r²SCAN gives phosphorus incorporated on the sulfur sublattice (site 4 of 4) in MoSSe (Cm) (substitution level 1/8) a computed width of the largest electronic gap close to EF of 0.448 eV and a computed highest occupied to lowest unoccupied eigenvalue gap of 0.000 eV. Experiment gives MoSSe (Janus 1H monolayer, P3m1) an optical gap of 1.75 eV (monolayer, 77 K, photoluminescence).
HSEsol gives iron incorporated on the hafnium sublattice in HfBaO2S (P4mm) (substitution level 1/8) (remark: doubtful) a computed width of the largest electronic gap close to EF of 1.373 eV.
GGA-PBEsol predicts that antimony incorporated on the germanium sublattice (site 6 of 6) in ordered Si0.5Ge0.5 (P1) (substitution level 1/24) has a computed width of the largest electronic gap close to EF of 0.372 eV and a computed highest occupied to lowest unoccupied eigenvalue gap of 0.000 eV. Experiment gives Si0.5Ge0.5 (alloy, amorphous) an optical gap of 1.43 eV (film, hydrogenated a-Si,Ge:H, about 50 at.% Ge, magnetron sputtered, Tauc plot).
HSE06+D3(BJ)-ATM predicts that tin incorporated on the scandium sublattice in GaScO3 (R3c) (doped with 25% tin) has a computed width of the largest electronic gap close to EF of 3.018 eV, a computed highest occupied to lowest unoccupied eigenvalue gap of 0.147 eV and a maximum site-projected spin moment of 0.167 Bohr magnetons.
r²SCAN predicts that silicon incorporated on the thallium sublattice in TlBS3 (P2_1/c) (doped with 25% silicon) has a computed width of the largest electronic gap close to EF of 0.738 eV and a computed highest occupied to lowest unoccupied eigenvalue gap of 0.738 eV.
GGA-PBE predicts that fluorine incorporated on the oxygen sublattice (site 2 of 2) in Rh3LiNa2O6 (C2/m) (substitution level 1/18) has a computed width of the largest electronic gap close to EF of 0.259 eV and a computed highest occupied to lowest unoccupied eigenvalue gap of 0.259 eV.
PBE0 predicts that germanium(IV) nitride (I-43d) has a computed width of the largest electronic gap close to EF of 4.033 eV and a computed highest occupied to lowest unoccupied eigenvalue gap of 4.033 eV.
r²SCAN+D3(BJ) predicts that ordered Sc0.5Al0.5N (Pmmm) (biaxially strained by +1.6% in the (100) plane ({110} in cubic notation)) has a computed width of the largest electronic gap close to EF of 1.058 eV and a computed highest occupied to lowest unoccupied eigenvalue gap of 1.058 eV.